We ran MACE-MPA-0 (machine-learned potential) on orthorhombic ordered Rb0.5K0.5TaO3 (space group Amm2) (remark: without LO-TO splitting) and found that its highest-frequency Γ mode without LO–TO splitting is 836 cm-1.
When hexagonal Cs3FBr2 (space group P-6m2) is calculated with LDA (remark: without LO-TO splitting), the highest-frequency Γ mode without LO–TO splitting is 171 cm-1.
We ran r2SCAN+D3(BJ) on CuAu-ordered Al0.5Ga0.5N ((001) biaxial strain, ε = -1%) (remark: without LO-TO splitting) and found that its highest-frequency Γ mode without LO–TO splitting is 730 cm-1.
We ran PET-OMat-S (machine-learned potential) on a sheet of HfSeTe (remark: without LO-TO splitting) and found that its highest-frequency Γ mode without LO–TO splitting is 199 cm-1.
We ran LDA on Tl2Ge2Cl3Br3 (space group P-4m2) (remark: without LO-TO splitting) and found that its highest-frequency Γ mode without LO–TO splitting is 226 cm-1.
We ran PET-OMAD-S (machine-learned potential) on orthorhombic Al3CuPtIr (space group Pmmm) (remark: without LO-TO splitting) and found that its highest-frequency Γ mode without LO–TO splitting is 391 cm-1.
We ran Tersoff (force field) on 4H-SiC (space group P63mc) (+1% biaxial strain in the (0001) plane) (remark: without LO-TO splitting) and found that its highest-frequency Γ mode without LO–TO splitting is 981 cm-1. Experiment gives unstrained SiC (3-layer polytype, F-43m) a highest zone-centre phonon of 795 cm⁻¹ (Raman).
We ran MS2 on Li3Au (space group Fm-3m) (remark: without LO-TO splitting) and found that its highest-frequency Γ mode without LO–TO splitting is 380 cm-1.
When beta-InSe is calculated with r2SCAN+D3(BJ) (remark: without LO-TO splitting), the highest-frequency Γ mode without LO–TO splitting is 229 cm-1. In the lab, it shows a highest zone-centre phonon of 227 cm⁻¹ (micro-Raman at room temperature).
When tetragonal ordered Mg0.5Zn0.5O (space group P4mm) (+0.75% [001] uniaxial strain) is calculated with PBEsol (remark: without LO-TO splitting), the highest-frequency Γ mode without LO–TO splitting is 603 cm-1.
When rhombohedral SnBaTe2 (space group R-3m) is calculated with MACE-MPA-0 (machine-learned potential) (remark: without LO-TO splitting), the highest-frequency Γ mode without LO–TO splitting is 112 cm-1.
We ran PET-OMat-S (machine-learned potential) on CoPtCu (space group I4mm) (remark: without LO-TO splitting) and found that its highest-frequency Γ mode without LO–TO splitting is 249 cm-1.
We ran PBE on rhombohedral ordered CdSe0.5Te0.5 (space group R3m) ((0001) biaxial strain, ε = -2.4%) (remark: without LO-TO splitting) and found that its highest-frequency Γ mode without LO–TO splitting is 167 cm-1.
When hexagonal ordered Ta0.5Nb0.5N (space group P-6) is calculated with PET-MAD-S 1.6 (machine-learned potential) (remark: without LO-TO splitting), the highest-frequency Γ mode without LO–TO splitting is 682 cm-1.
We ran CHGNet 0.3.0+D3(BJ) (machine-learned potential) on zinc-blende GaSb (space group F-43m) (remark: without LO-TO splitting) and found that its highest-frequency Γ mode without LO–TO splitting is 122 cm-1. As measured, it has a highest zone-centre phonon of 225.6 cm⁻¹ (zinc blende, Raman scattering).
We ran LDA on orthorhombic ordered Ge0.5Si0.5O2 (space group Cmmm) (remark: without LO-TO splitting) and found that its highest-frequency Γ mode without LO–TO splitting is 893 cm-1.
We ran PBE on cubic AgBa2Sb (space group Fm-3m) (+3.38% shear, axes [110] and [001]) (remark: without LO-TO splitting) and found that its highest-frequency Γ mode without LO–TO splitting is 94 cm-1.
We ran PET-OMAD-S (machine-learned potential) on trigonal NbSi2C2Sn (space group P3m1) (remark: without LO-TO splitting) and found that its highest-frequency Γ mode without LO–TO splitting is 875 cm-1.
We ran vdW-DF-cx on rhombohedral ordered Cd0.5Zn0.5Se (space group R3m) ((0001) biaxial strain, ε = -1%) (remark: without LO-TO splitting) and found that its highest-frequency Γ mode without LO–TO splitting is 227 cm-1.
We ran PBEsol on rhombohedral ordered In0.5Al0.5P0.5As0.5 (space group R3m) (at the lattice parameters of InGaPAs) (remark: without LO-TO splitting) and found that its highest-frequency Γ mode without LO–TO splitting is 378 cm-1.
When B2 AlNi (space group Pm-3m) is calculated with PBE (remark: without LO-TO splitting), the highest-frequency Γ mode without LO–TO splitting is 291 cm-1.
We ran PET-OMAD-S (machine-learned potential) on trigonal Ti3CN2 (space group P-3m1) (remark: without LO-TO splitting) and found that its highest-frequency Γ mode without LO–TO splitting is 676 cm-1.
We ran SevenNet-l3i5 (machine-learned potential) on orthorhombic ordered AlP0.2As0.4Sb0.4 (space group Imm2) (remark: without LO-TO splitting) and found that its highest-frequency Γ mode without LO–TO splitting is 387 cm-1.
We ran LDA on rhombohedral ZnCl2 (space group R-3m) (remark: without LO-TO splitting) and found that its highest-frequency Γ mode without LO–TO splitting is 268 cm-1.